Compound  Space group  Theory  Result  measured
SrCaAsCl  R3m  PET-OMat-S (machine-learned potential)  isotropic shear modulus μ (Hill approximation) 13.38 GPa; Young's modulus (Voigt–Reuss–Hill average) 34.76 GPa; elastic modulus C<sub>11</sub> 58.68 GPa; elastic modulus C<sub>12</sub> 22.67 GPa; elastic modulus C<sub>13</sub> 14.71 GPa; elastic modulus C<sub>33</sub> 43.28 GPa  -
Al<sub>4</sub>As<sub>3</sub>Sb  Pmm2  PET-OMAD-S+D3(BJ) (machine-learned potential)  isotropic shear modulus μ (Hill approximation) 33.68 GPa; Young's modulus (Voigt–Reuss–Hill average) 86.49 GPa; VRH Poisson's ratio 0.284; empirical Vickers hardness estimate 5.085 GPa; longitudinal acoustic velocity (polycrystalline average) 5.285 km s⁻¹; speed of sound (shear waves, polycrystal) 2.903 km s⁻¹  -
zinc tin telluride Zn<sub>2</sub>SnTe<sub>4</sub>  P-42m  DFT-PBEsol  isotropic shear modulus μ (Hill approximation) 19.03 GPa; Young's modulus (Voigt–Reuss–Hill average) 48.33 GPa; elastic modulus C<sub>11</sub> 50.49 GPa; elastic modulus C<sub>12</sub> 24.33 GPa; elastic modulus C<sub>13</sub> 28.27 GPa; elastic modulus C<sub>33</sub> 52.51 GPa  -
MgY<sub>2</sub>SiO<sub>6</sub>  R-3  DFT (LDA)  isotropic shear modulus μ (Hill approximation) 77.46 GPa; Young's modulus (Voigt–Reuss–Hill average) 204.6 GPa; elastic modulus C<sub>11</sub> 344.4 GPa; elastic modulus C<sub>12</sub> 140.1 GPa; elastic modulus C<sub>13</sub> 94.70 GPa; elastic modulus C<sub>33</sub> 365.8 GPa  -
CaBiS<sub>2</sub>Br  C2/m  MACE-MPA-0 (machine-learned potential)  isotropic shear modulus μ (Hill approximation) 16.13 GPa; Young's modulus (Voigt–Reuss–Hill average) 40.85 GPa; VRH Poisson's ratio 0.266; longitudinal acoustic velocity (polycrystalline average) 3.308 km s⁻¹; speed of sound (shear waves, polycrystal) 1.867 km s⁻¹; θ<sub>D</sub> from the mean sound velocity 203.1 K  -
rubidium potassium silver selenide RbKAg<sub>2</sub>Se<sub>2</sub>  P-3m1  DFT-PBEsol  isotropic shear modulus μ (Hill approximation) 17.49 GPa; Young's modulus (Voigt–Reuss–Hill average) 44.39 GPa; elastic modulus C<sub>11</sub> 84.05 GPa; elastic modulus C<sub>12</sub> 41.53 GPa; elastic modulus C<sub>13</sub> 13.33 GPa; elastic modulus C<sub>33</sub> 31.52 GPa  -
Mg-Ni-Sc compound Mg<sub>3</sub>NiSc<sub>4</sub>  Im-3m  PET-OMAD-S (machine-learned potential)  isotropic shear modulus μ (Hill approximation) 32.98 GPa; Young's modulus (Voigt–Reuss–Hill average) 83.68 GPa; highest zone-center phonon frequency of the computed cell 307.6 1/cm; VRH Poisson's ratio 0.269; longitudinal acoustic velocity (polycrystalline average) 5.706 km s⁻¹; speed of sound (shear waves, polycrystal) 3.209 km s⁻¹  -
rubidium chloride RbCl  P6<sub>3</sub>/mmc  DFT-r2SCAN  isotropic shear modulus μ (Hill approximation) 7.79 GPa; Young's modulus (Voigt–Reuss–Hill average) 20.20 GPa; energy relative to the rock-salt phase 23.91 meV per atom; VRH Poisson's ratio 0.296; longitudinal acoustic velocity (polycrystalline average) 3.103 km s⁻¹  RbCl (Fm-3m): Poisson's ratio 0.297 (isotropic average of measured elastic constants); RbCl (cubic, Fm-3m): Young's modulus 21 GPa (polycrystal, 293 K); RbCl (rock salt, Fm-3m): shear modulus 7.63 GPa (295 K, Hill average from single-crystal stiffnesses, ultrasonic pulse), longitudinal speed of sound 3.068 km/s (300 K, Hill average of single-crystal elastic constants, resonance)
barium indium oxide Ba<sub>2</sub>In<sub>2</sub>O<sub>5</sub>  P4/mmm  DFT-PBEsol  isotropic shear modulus μ (Hill approximation) 26.59 GPa; Young's modulus (Voigt–Reuss–Hill average) 73.57 GPa; elastic modulus C<sub>11</sub> 159.2 GPa; elastic modulus C<sub>12</sub> 153.3 GPa; elastic modulus C<sub>13</sub> 59.15 GPa  -
Mg3CdO4  Cmmm  SevenNet-0 (machine-learned potential)  isotropic shear modulus μ (Hill approximation) 67.20 GPa; Young's modulus (Voigt–Reuss–Hill average) 175.1 GPa; VRH Poisson's ratio 0.303; longitudinal acoustic velocity (polycrystalline average) 7.026 km s⁻¹; speed of sound (shear waves, polycrystal) 3.738 km s⁻¹; θ<sub>D</sub> from the mean sound velocity 563.2 K  -
gallium scandium aluminum nitride GaSc<sub>2</sub>Al<sub>2</sub>N<sub>5</sub>  C2  PET-MAD-S 1.6 (machine-learned potential)  isotropic shear modulus μ (Hill approximation) 75.02 GPa; Young's modulus (Voigt–Reuss–Hill average) 196.7 GPa; highest zone-center phonon frequency of the computed cell 708.1 1/cm; mixing energy relative to GaAl<sub>4</sub>N<sub>5</sub> and GaSc<sub>4</sub>N<sub>5</sub> in the I-4 structure 39.88 meV per atom; VRH Poisson's ratio 0.311; longitudinal acoustic velocity (polycrystalline average) 8.393 km s⁻¹  -
Rb<sub>4</sub>Pd<sub>2</sub>SeS<sub>3</sub>  Cm  DFT-HSE06  isotropic shear modulus μ (Hill approximation) 16.01 GPa; Young's modulus (Voigt–Reuss–Hill average) 41.25 GPa; highest zone-center phonon frequency of the computed cell 318.3 1/cm; mixing energy relative to Rb<sub>2</sub>PdS<sub>2</sub> and Rb<sub>2</sub>PdSe<sub>2</sub> in the Immm structure 4.193 meV per atom; VRH Poisson's ratio 0.288; longitudinal acoustic velocity (polycrystalline average) 3.490 km s⁻¹  -